| Compound | Space group | System | Functional | Remark | Result | expt. |
|---|---|---|---|---|---|---|
| Sn3C2 | Imm2 | - | LDA | - | V/N 18 Å³/atom | - |
| ScIn2GaO6 | R3, no. 146 | - | SevenNet-l3i5+D3(BJ) (machine-learned potential) | - | V/N 12 Å³/atom | - |
| In3NPAs | Cm, no. 8 | - | PBE | - | unit cell dimension a 13.48 Å; b-axis length 4.040 Å; unit cell dimension c 5.681 Å; mass density 5.497 g cm⁻³; avg. NN distance rNN 2.346 Å; conventional unit cell angle β 114.9 deg | - |
| BaGe | Cmcm | +2% uniaxial strain along [001], other dimensions held | PBEsol | doubtful | average Fermi velocity 3.275 10⁵ m/s | - |
| Rb2PbO3 | Cmc2_1, no. 36 | -2% biaxial strain in the (001) plane | PBE | - | V/N 21 Å³/atom | unstrained Rb2PbO3 (Cmc21): volume = 20.34 Å³/atom (diffraction) |
| gallium(III) phosphide (GaP) | R-3m, no. 166 | - | GW (G0W0@PBE) | - | computed bandgap 1.3 eV | GaP (cubic, F-43m): band gap = 2.26 eV (300 K) |
| TaNb3N4 | P-6m2, no. 187 | - | PET-OMAD-S (machine-learned potential) | - | Voigt–Reuss–Hill shear modulus 190.3 GPa; Young's modulus (Voigt–Reuss–Hill average) 471.6 GPa; elastic stiffness constant C11 527.0 GPa; elastic stiffness constant C12 175.5 GPa; elastic stiffness constant C13 158.1 GPa; elastic stiffness constant C33 687.3 GPa | - |
| ZrTaTi2Si4 | Pmmm, no. 47 | - | PET-MAD-S 1.6 (machine-learned potential) | - | V/N 16 Å³/atom | - |
| InB5P6 | Amm2, no. 38 | - | rev-vdW-DF2 | - | ΔHf 0.3 eV atom⁻¹ | - |
| Ta2WCN2 | Pm, no. 6 | +1.2% biaxial strain in the (010) plane | PBE | - | electronic density of states near the Fermi level (within about 0.2 eV) 0.143 states/eV per atom; energy difference ΔE with respect to the unstrained lattice 6.336 meV/atom; ⟨σ∥⟩ (tension positive) 7.829 GPa | - |
| SnCdS2 | Cm, no. 8 | on the lattice of SnZnS2 | PBE+D3(BJ) | doubtful | static dielectric constant κ 19 | - |
| W3MoO12 | I4mm | -2.4% uniaxial strain along [110] | r2SCAN | - | energy difference ΔE with respect to the unstrained lattice 5.942 meV/atom; σ (uniaxial, tension positive) -5.475 GPa | - |
| AlCl3 | C2/m | -1.5% biaxial strain in the (001) plane | HSE06@PBE | - | computed Eg^dir 6.667 eV | - |
| NiCuAl2 | Imm2, no. 44 | +1% uniaxial strain along [001], other dimensions held | PBEsol | - | avg. NN distance rNN 2.484 Å; shortest center-to-vertex distance in the Ni coordination polyhedron 2.478 Å; maximum distance from Ni to its first-shell neighbors 2.819 Å | - |
| TiRuNi2Si8 | Cmmm, no. 65 | at 8 GPa | PBE | - | electronic density of states near the Fermi level (within about 0.4 eV) 0.298 states/eV per atom | - |
| LaLuCO | R3m | +3% uniaxial strain along [0001] | r2SCAN | - | V/N 17 Å³/atom | - |
| tetranickel nitride (Ni4N) | P-43m, no. 215 | - | PET-OMat-S (machine-learned potential) | without LO-TO splitting | top zone-centre optical mode 679 cm-1 | - |
| rutile-type cobalt difluoride | - | - | PBEsol | - | maximum site-projected spin moment 2.626 μ_B | ordered moment = 2.57 μB (for Co, at a low temperature) |
| MnPtCuNi5 | Pmmm | - | PBEsol | - | net magnetization 0.7 μB/atom | - |
| InGaSb2 | P3m1, no. 156 | +2% uniaxial strain along [11-20] | PBEsol | without LO-TO splitting | top zone-centre optical mode 203 cm-1 | - |
| Sc3LuN | Pm-3m, no. 221 | on the lattice of Sc3InN | WC | - | computed bandgap 0.0 eV | - |
| rock-salt calcium sulphide | Fm-3m, no. 225 | +1.5% biaxial strain in the (001) plane, other dimensions held | PBE | - | lowest optical phonon frequency at Γ (imaginary shown as negative) 192.1 cm-1; direction-averaged optical dielectric constant 4.963; isotropically averaged refractive index n(λ → ∞) 2.228; optical anisotropy Δn (ne − no) 0.009 | - |
| SiO2 | C2 | - | PBE+D3 | doubtful | hole effective mass mh* harmonically averaged over directions 5.000 mₑ | - |
| L12 LuAl3 | Pm-3m | +2% biaxial strain in the (001) plane, other dimensions held | PBE | doubtful | average Fermi velocity 6.589 10⁵ m/s | - |
| WMoN2 | P-3m1, no. 164 | - | SevenNet-l3i5 (machine-learned potential) | without LO-TO splitting | top zone-centre optical mode 442 cm-1 | - |
| HfTiS2Se2 | - | two-dimensional crystal | HSE06 | doubtful: the step to a band edge, which was taken from another method's bands, may not hold here | computed bandgap 0.6 eV | - |
| BaAlSiH | P3m1 | +1% biaxial strain in the (0001) plane | PBE | - | computed Eg^dir 1.122 eV | - |
| HgZnSeTe | R3m, no. 160 | +1% uniaxial strain along [11-20] | PBE | without LO-TO splitting | top zone-centre optical mode 193 cm-1 | - |
| InScNiO4 | I4mm, no. 107 | - | PBEsol | - | ΔHf -1.7 eV atom⁻¹ | - |
| lithium scandate (LiScO2) | P6_3/mmc, no. 194 | - | vdW-DF-C09 | - | CBM effective mass 0.56 mₑ | - |
| CuSnO3 | R32 | - | r2SCAN | - | V/N 11 Å³/atom | - |
| La2FeAlO6 | P4/mmm, no. 123 | - | PBE | doubtful | electronic density of states near the Fermi level (within about 0.2 eV) 0.336 states/eV per atom; maximum site-projected spin moment 1.492 μ_B | - |